First-principles data

Compound, Symmetry, Method, Remark, Bulk modulus K [GPa], experiment
tetragonal AgLiK2Se2, P-4m2, vdW-DF2, -, 26, -
tetragonal NiTi4Ge3, I4/mcm, r2SCAN, doubtful, 143, -
monoclinic ordered LaAl0.5Ga0.5O3, P21/c, MACE-MPA-0 (machine-learned potential), -, 172, -
trigonal Sc3YC2S2, P3m1, PBEsol, -, 128, -
tetragonal MoTa2, P4/mmm, PBEsol, -, 230, -
monoclinic Cd2ZnBeSeTe3, Cm, PET-OMAD-S (machine-learned potential), -, 48, -
tetragonal GaNi4Fe3, I4/mmm, PBEsol, -, 202, -
tetragonal CaCs2I4, I4/mmm, PBEsol, -, 13, -
orthorhombic ordered Si0.25Ge0.75C, Amm2, PBEsol, -, 180, -
orthorhombic NiYLa2, Pnma, PBEsol, -, 42, -
tetragonal NiRuY2, P4/mmm, SevenNet-0 (machine-learned potential), -, 106, -
orthorhombic Pb3Se2S, Cmcm, LDA, -, 58, -
tetragonal Ni2PtFe3, P4/mmm, PBEsol, -, 220, -
monoclinic ordered Hf0.5Ti0.5Nb2Ga3, C2/m, PBEsol, -, 148, -
monoclinic Sn2Ti2TaSe10, C2/m, rVV10, -, 38, -
BaMn2PAs, I4mm, PBEsol, -, 88, -
tetragonal AgPdSrAs2, P4/nmm, PBEsol, -, 87, -
hexagonal InPd2Ti, P63/mmc, PBEsol, -, 152, -
La4GaSb, C2/c, PBEsol, -, 46, -
tetragonal MoNbN, P4/nmm, PET-OMat-S (machine-learned potential), -, 279, -
HfGeO4, P4/nbm, PBEsol, -, 241, HfGeO4 (I41/a): bulk modulus 242 GPa (high-pressure angle-dispersive powder X-ray diffraction)
Mg4La2NiAu, Amm2, MACE-MPA-0 (machine-learned potential), -, 52, -
Ba2In2O5, P4/mmm, PBEsol, -, 105, -
SnGeTe3, Ima2, LDA, -, 33, -